{"compound": "cubic ordered Ge2.5Sn0.5N4", "space_group": "F-43m", "method": "SevenNet-0 (machine-learned potential)", "lowest Γ-point phonon frequency excluding acoustic modes (imaginary reported as negative) [1/cm]": 134.4}
{"compound": "orthorhombic ordered AuGaSe1.5Te0.25S0.25", "space_group": "Amm2", "method": "PBE", "harmonic mean of the directional hole effective masses [m₀]": 0.659}
{"compound": "WMoS2Se2", "space_group": "P-3m1", "system": "-1% uniaxial strain along [1-100]", "method": "r²SCAN+D3(BJ)", "⟨ε⊥⟩ [%]": 0.187}
{"compound": "trigonal Ga5AlBi6", "space_group": "P3m1", "method": "PBEsol", "D_calc [g/cm3]": 7.104, "average nearest-neighbour interatomic distance [Å]": 2.738, "unit-cell parameter a [Å]": 4.472, "c [Å]": 21.99, "average distance from the Bi site to its 4 nearest neighbors [Å]": 2.742}
{"compound": "tetragonal HfPtSiP", "space_group": "P4/nmm", "method": "PBEsol", "E_f [eV atom⁻¹]": -0.69}
{"compound": "orthorhombic CdZnSnO4", "space_group": "Imma", "system": "+1.6% biaxial strain in the (010) plane", "method": "PBE", "atomic volume [Å³/atom]": 13.9}
{"compound": "monoclinic scandium orthotantalate", "space_group": "P21/c", "system": "-1.2% biaxial strain in the (001) plane", "method": "PBE", "remark": "doubtful", "me* [m₀]": 1.47}
{"compound": "rhombohedral BiSbSe2Te", "space_group": "R3m", "method": "GW (G0W0 from PBE)", "remark": "doubtful: the gap is so narrow that the bands may be crossed or inverted", "calculated bandgap [eV]": 0.08, "lab value": "BiSbSe2Te (phase not stated): band gap 0.3 eV (single crystal, approximate, bulk gap of topological insulator)"}
{"compound": "tetragonal Cs2AgBiIBr5", "space_group": "I4mm", "system": "at 2 GPa", "method": "HSE06@PBE", "calculated bandgap [eV]": 1.70}
{"compound": "rhombohedral NaAgIBr", "space_group": "R3m", "method": "PBE", "atomic volume [Å³/atom]": 30.0}
{"compound": "monoclinic ordered TiTa0.5Nb0.5N2", "space_group": "P2/m", "system": "+2.4% shear strain between [001] and [010]", "method": "PBE", "average nearest-neighbour interatomic distance [Å]": 2.136, "distance from titanium to the closest atom in its first coordination shell [Å]": 2.111, "d_max from Ti to its first coordination shell [Å]": 2.162}
{"compound": "rhombohedral AuAgIn", "space_group": "R3m", "method": "PBE", "remark": "doubtful: it includes the strain energy of another functional's geometry", "E_f [eV atom⁻¹]": -0.01}
{"compound": "orthorhombic Cu2FeSn", "space_group": "Amm2", "system": "at 6 GPa", "method": "SevenNet-0 (machine-learned potential)", "atomic volume [Å³/atom]": 13.6}
{"compound": "rhombohedral ordered Ta0.5Nb0.5Si", "space_group": "R-3m", "method": "PBEsol", "E_f [eV atom⁻¹]": -0.16}
{"compound": "InGaS2", "space_group": "R3m", "method": "PET-MAD-S 1.6+D3(BJ) (machine-learned potential)", "bulk elastic modulus [GPa]": 35}
{"compound": "SnSSe", "system": "sheet", "method": "PBE", "VBM depth below vacuum [eV]": 6.20}
{"compound": "rhombohedral zinc silicon nitride", "space_group": "R-3m", "system": "-2% biaxial strain in the (0001) plane", "method": "PBE", "calculated Eg (direct) [eV]": 2.971}
{"compound": "tetragonal indium monoantimonide", "space_group": "P4/mmm", "system": "on the lattice of BiSb", "method": "PBEsol", "remark": "without LO-TO splitting", "top zone-centre optical mode [1/cm]": 98, "lab value": "unstrained InSb (F-43m): highest zone-centre phonon 179.5 cm⁻¹ (300 K, THz-TDS and far-FTIR reflectivity)"}
{"compound": "orthorhombic HfZr2SnO8", "space_group": "Amm2", "method": "mBJ", "me* [m₀]": 0.70}
{"compound": "trigonal ordered In0.5Ga0.5P", "space_group": "P3m1", "system": "+1.6% uniaxial strain along [0001]", "method": "LDA", "⟨ε⊥⟩ [%]": -0.326}
{"compound": "tetragonal YScN2", "space_group": "P4/mmm", "method": "PBE", "Hill-averaged shear modulus GH [GPa]": 132.9, "Hill-averaged Young's modulus [GPa]": 317.8, "second-order elastic constant C11 [GPa]": 352.1, "second-order elastic constant C12 [GPa]": 78.00, "second-order elastic constant C13 [GPa]": 89.50, "second-order elastic constant C33 [GPa]": 346.1}
{"compound": "tetragonal ZnCdCuO3", "space_group": "P4mm", "method": "r2SCAN", "total magnetic moment per atom [μB per atom]": 0.04}
{"compound": "trigonal ordered Cd0.25Hg0.75S0.625Se0.375", "space_group": "P3m1", "method": "Stillinger-Weber (force field)", "bulk elastic modulus [GPa]": 61}
{"compound": "molybdenum(IV) telluride", "system": "sheet, +0.5% biaxial strain in its plane", "method": "r2SCAN", "EA [eV]": 4.01}